DFT results

Crystal  Space group  Case  Theory  Remark  Result  experiment
NaSScTe  Cc, no. 9  -  DFT (r2SCAN)  -  V/N 26 Å^3/atom  -
LiGaSe2  I-42d  -  DFT (r2SCAN)  without LO-TO splitting  ω_max(Γ) 340 1/cm  -
Pb4O2F2IBr  Cmm2  -  DFT (LDA)  doubtful: it includes the strain energy of another functional's geometry  ΔH_mix relative to Pb₂OFI (Cmme) and Pb₂OFBr (Cmme) 4.951 meV per atom  -
AgPt₂Ta  P4/mmm, no. 123  cell parameters taken from HfPt₂Ag  DFT (r2SCAN)  -  density of electronic states g(E) within roughly 0.2 eV on either side of the Fermi level 0.629 states/eV per atom; mean carrier speed at the Fermi energy 4.217 10⁵ m/s; Drude plasma energy ħω_p averaged over directions 4.571 eV; ħω_p,ab 4.622 eV; bare c-axis plasma frequency ωp,c 4.466 eV; ρ0λ averaged over transport directions 11.78 10⁻¹⁶ Ω m²  -
TiIr  Cmcm  -  r2SCAN+SOC  -  density of electronic states g(E) within roughly 0.2 eV on either side of the Fermi level 0.751 states/eV per atom  -
fluorosulfonyl azide  Cc, no. 9  at a pressure of 1 GPa  DFT (LDA)  -  V/N 12 Å^3/atom  -
delta′-dititanium nitride  -  -1% (001) biaxial strain  GFN1-xTB (tight binding)  -  V/N 12 Å^3/atom  unstrained Ti2N (I41/amd): volume 12.58 Å³/atom (diffraction)
SSe₂Te₃Zn₆  P3m1, no. 156  -  WC  -  directionally averaged hole effective mass (harmonic mean) 0.253 m_e  -